Ge in P4_32_12, ε_[110] = +1.5%, uniaxial by hybrid DFT (HSE06) (remark: doubtful: the step to a band edge, which was taken from another method's bands, may not hold here) => calculated minimum direct band gap 0.621 eV
ordered Ga0.5Al0.5P0.5As0.5 in P3m1, ε_biax = +1% in the (0001) plane by GLLB-SC => direction-averaged hole mass mh (harmonic mean) 0.247 m0
TaZrTe4 in P2/m by r2SCAN+rVV10 => atomic volume 29 A^3/atom
YNi2B2C in I4/mmm, at 9 GPa by DFT-LDA => average DOS within approximately ±0.2 eV of the Fermi level 0.448 states/eV per atom
α-GaPO4 in P3_121, [1-100]–[0001] shear strain: +3% by r2SCANh (remark: doubtful: the step to a band edge, which was taken from another method's bands, may not hold here) => calculated band gap 6.0 eV [observed: unstrained GaPO4 (P3121): band gap 7.1 eV]
β-Sn in I41/amd, +2% biaxial strain in the (001) plane, other dimensions held by GFN1-xTB (tight binding) => E_strain 14.20 meV per atom, average of the two in-plane principal stresses (tension taken as positive) 4.878 GPa
KAl2Ga in F-43m by DFT (PBEsol) => Voigt–Reuss–Hill shear modulus 6.71 GPa, Hill-averaged Young's modulus 19.03 GPa, elastic constant C11 57.04 GPa, elastic constant C12 29.67 GPa, elastic constant C44 3.98 GPa, longitudinal sound speed in the polycrystalline material 3.878 km/s
In2AlSb3 in P3m1 by DFT (PBEsol) (remark: doubtful: the gap is so narrow that the bands may be crossed or inverted) => calculated minimum direct band gap 0.121 eV
Zr2Mo2InTe8 in Imm2, ε_biax = +1% in the (001) plane by LAK => largest local magnetic moment (spin contribution) 0.336 Bohr magnetons
RuPBr in P-6m2, at 0.5 GPa by rVV10 => atomic volume 21 A^3/atom
VMoBr6 in P-31m by vdW-DF-cx => atomic volume 27 A^3/atom
GaAlNP in Cm by MACE-MPA-0 (machine-learned potential) => θD from the mean sound velocity 468.0 K